Calculated properties

L10 FePt (space group P4/mmm), at 1.5 GPa by DFT (PBEsol) → DOS near EF (about ±0.2 eV) 0.635 states/eV per atom, average vF 5.096 10⁵ m/s, spin polarization P close to the Fermi level -33.82 %, maximum site-projected spin moment 2.874 μB [experiment: FePt (P4/mmm): ordered moment = 2.8 μB (for Fe, by neutron diffraction, on a bulk sample)]